Computed values

Within DFT (r2SCAN), the Sc-Mg-Pt-Tl compound ScMgPtTl (F-43m) is found to have a volume of 19 Å³/atom.
Within DFT (r2SCAN), NaLi2H3 (Immm) is found to have a volume of 10 Å³/atom.
Within r²SCAN+rVV10, the lithium manganese antimonide LiMnSb (P63mc) is found to have a volume of 21 Å³/atom.
Within r²SCAN+rVV10, the yttrium indium phosphide YInP2 (P3m1) is found to have a volume of 25 Å³/atom.
Within optB86b-vdW, InAlAs2 (R3m) is found to have a volume of 26 Å³/atom.
the Li-Al compound Li3Al (Pm-3m) was studied in DFT (r2SCAN), where its volume equals 17 Å³/atom.
NaIn(OH)4 (P1) was studied in DFT (r2SCAN), where its volume equals 10 Å³/atom.
the tin chloride SnCl3 (R3) was studied in r²SCAN+rVV10, where its volume equals 28 Å³/atom.
Within r²SCAN+rVV10, the palladium niobium sulfide PdNb2S6 (C2/m) is found to have a volume of 19 Å³/atom.
Within hybrid DFT (HSE06), spinel HgAl2Se4 is found to have a volume of 23 Å³/atom. Experiment gives HgAl2Se4 (I-4) a volume of 24.99 Å³/atom (diffraction).
Within DFT-PBE, the lithium gold nitride Li3AuN4 (P4/mmm) is found to have a volume of 11 Å³/atom.
Na3MgPd2Hg4 (P4/mbm) was studied in DFT-PBEsol, where its volume equals 21 Å³/atom.
LuCuTeSe (P3m1) was studied in DFT (r2SCAN), where its volume equals 24 Å³/atom.
LiW2N4H3 (P3m1) was studied in vdW-DF3-opt2, where its volume equals 9 Å³/atom.
the molybdenum ruthenium boride MoRuB3 (P63mc) was studied in DFT (r2SCAN), where its volume equals 10 Å³/atom.
Within DFT (r2SCAN), YTi2O5F (Cm) is found to have a volume of 12 Å³/atom.
Within DFT (r2SCAN), TlSbSe2 (R3m) is found to have a volume of 29 Å³/atom. Experimentally, TlSbSe2 (Cmmm) has a volume of 28.21 Å³/atom (diffraction).
Within r²SCAN+D4, Hg2CdBrF5 (P3m1) is found to have a volume of 16 Å³/atom.
Within rev-vdW-DF2, MgIBr (P3m1) is found to have a volume of 31 Å³/atom.
CaMg2SbN (P4/mmm) was studied in DFT (r2SCAN), where its volume equals 19 Å³/atom.
Within r²SCAN+rVV10, BiClF2 (R3m) is found to have a volume of 18 Å³/atom.
Within DFT (r2SCAN), CsAuSe2 (P4/mbm) is found to have a volume of 33 Å³/atom.
the strontium tin phosphide SrSnP (P4/nmm) was studied in r²SCAN+rVV10, where its volume equals 28 Å³/atom.
Within DFT-PBEsol, the indium oxide InO (I4/mmm) is found to have a volume of 18 Å³/atom.
Within DFT (r2SCAN), Y2CS (R-3m) is found to have a volume of 19 Å³/atom.
the barium lead sulfide BaPb3S4 (I4/mmm) was studied in r²SCAN+rVV10, where its volume equals 28 Å³/atom.
Within r²SCAN+rVV10, the barium yttrium chloride Ba2YCl7 (P21/c) is found to have a volume of 28 Å³/atom.
the La-Al compound La4Al (I4/m) was studied in DFT (r2SCAN), where its volume equals 32 Å³/atom.
the cobalt ruthenium phosphide CoRuP2 (Pmn21) was studied in DFT (r2SCAN), where its volume equals 13 Å³/atom.
YCd2 (P6/mmm) was studied in DFT (r2SCAN), where its volume equals 24 Å³/atom. As measured, YCd2 (P-3m1) has a volume of 24.09 Å³/atom (diffraction).
LiCN (Pnma) was studied in DFT (r2SCAN), where its volume equals 17 Å³/atom. In experiments on it, the volume is 17.69 Å³/atom (diffraction).
Within r²SCAN+rVV10, Pb4Se3Cl2 (P-3m1) is found to have a volume of 30 Å³/atom.